Calculated properties

HSE06+D3(BJ) run on trigonal Nb4S3Se5 (space group P3m1), under uniaxial strain of -2.4% in the [1-100] direction finished: atomic volume = 19.5 Å^3/atom
PBEsol on HSE06 bands + SOC run on wurtzite ZnO, -0.8% (11-20) biaxial strain finished: directionally averaged electron mobility at room temperature = 338.8 cm²/Vs, mean electron mobility in the plane of strain at room temperature = 322.7 cm²/Vs, mobility of electrons along the normal to the strained plane at room temperature = 370.9 cm²/Vs; vs lab value: unstrained ZnO (zincite, P63mc): electron mobility 200 cm²/(V s) (lattice mobility)
DFT-PBEsol run on tetragonal LiKB2O4 (space group I-4) (remark: doubtful: the cell and its end members may not have kept one structure) finished: mixing energy relative to KBO2 and LiBO2 in the I-42d structure = 151.5 meV atom⁻¹
DFT-HSE06 run on Na3Ag3Sb2 (space group R-3m), +1% uniaxial strain along [0001] finished: lattice parameter along the a axis = 5.762 Å, c-axis lattice parameter = 22.24 Å, mass density = 4.954 g/cm^3, mean nearest-neighbor separation = 2.981 Å, shortest bond length from Sb to its first coordination sphere = 2.740 Å, longest Sb–neighbour distance in the first coordination sphere = 2.740 Å
DFT-r2SCAN run on tetragonal AuMgBa (space group P4/nmm) finished: electron-phonon resistivity at 300 K = 30.9 uOhm cm
DFT-r2SCAN run on Ge6MoWCo4 (space group I4/mmm) finished: lowest zone-center optical phonon frequency (negative if imaginary) = 46.61 1/cm
HISS run on hexagonal AlTi2 (space group P6_3/mmc) finished: electronic DOS in a window of about ±0.2 eV centered on the Fermi energy = 0.650 states/eV per atom
DFT (LDA) run on rhombohedral Pb3Sn2Se2Te3 (space group R3m), under uniaxial strain of -0.8% in the [1-100] direction finished: atomic volume = 29.3 Å^3/atom
DFT-r2SCAN run on L12-ordered Pt3Co, (001)-plane biaxial strain: +3%, cell clamped out of plane finished: computed band gap = 0.00 eV
DFT-r2SCAN run on monoclinic HgSbP (space group Cm), under uniaxial strain of -1.6% in the [010] direction finished: electronic DOS in a window of about ±0.2 eV centered on the Fermi energy = 0.049 states/eV per atom
DFT-r2SCAN run on hexagonal Ti2Se (space group P6_3/mmc) finished: atomic volume = 17.5 Å^3/atom; vs lab value: Ti2Se (Pnnm): volume 16.46 Å³/atom (diffraction)
DFT-PBEsol run on monoclinic RuFe2Nb9 (space group C2/m), -1% (001) biaxial strain finished: lowest zone-center optical phonon frequency (negative if imaginary) = 104.8 1/cm
HSEsol+SOC run on Nb4Ge3Sn (space group Pm) finished: atomic volume = 18.7 Å^3/atom
DFT (LDA) run on Rh2CuAl (space group P4/mmm) finished: atomic volume = 12.6 Å^3/atom
DFT-HSE06 run on TiIr2Ga (space group I4/mmm) finished: atomic volume = 14.2 Å^3/atom
DFT (LDA) run on orthorhombic Na2GeCl4 (space group Cmmm) finished: polycrystalline shear wave velocity = 2.121 km s⁻¹, θD from the mean sound velocity = 246.7 K
DFT-r2SCAN run on rhombohedral PtTa3Hf2 (space group R-3m) finished: mass density = 15.86 g/cm^3, mean nearest-neighbor separation = 2.874 Å, lattice parameter along the a axis = 5.429 Å, c-axis lattice parameter = 13.47 Å, mean distance d_avg of the 6 nearest atoms from the Ta site = 2.722 Å
DFT-HSE06 run on BaMgIn2 (space group Fm-3m) finished: atomic volume = 30.1 Å^3/atom
SevenNet-0 (machine-learned potential) run on rhombohedral NbLi2SbO6 (space group R-3) finished: lowest zone-center optical phonon frequency (negative if imaginary) = 129.6 1/cm
DFT-r2SCAN run on rhombohedral Al2In2P3Sb (space group R3m), (11-20)-plane biaxial strain: +2%, cell clamped out of plane finished: lowest zone-center optical phonon frequency (negative if imaginary) = 46.99 1/cm
PET-OMAD-S (machine-learned potential) run on tetragonal Mo3Nb (space group P4/mmm) finished: incompressibility = 233 GPa
r2SCAN+D3(BJ)-ATM run on Cs3Li3As2 (space group R-3m) finished: lowest zone-center optical phonon frequency (negative if imaginary) = 35.87 1/cm, orientationally averaged electronic relative permittivity εr,∞ = 5.343, mean long-wavelength refractive index = 2.312
DFT-r2SCAN run on orthorhombic HfGeO4 (space group Cmmm) finished: direction-averaged hole mass mh (harmonic mean) = 1.659 mₑ
PET-MAD-S 1.6 (machine-learned potential) run on hexagonal MoN2 (space group P-6m2), -2% (0001) biaxial strain finished: lowest zone-center optical phonon frequency (negative if imaginary) = 545.8 1/cm, lattice thermal conductivity at room temperature, averaged over x, y and z = 216.1 W/(m K), basal-plane (⊥ c) lattice thermal conductivity at room temperature = 209.4 W/(m K), κL,c(300 K) = 229.4 W/(m K), lattice thermal conductivity (κxx + κyy + κzz)/3 at room temperature with one isotope per element = 294.8 W/(m K)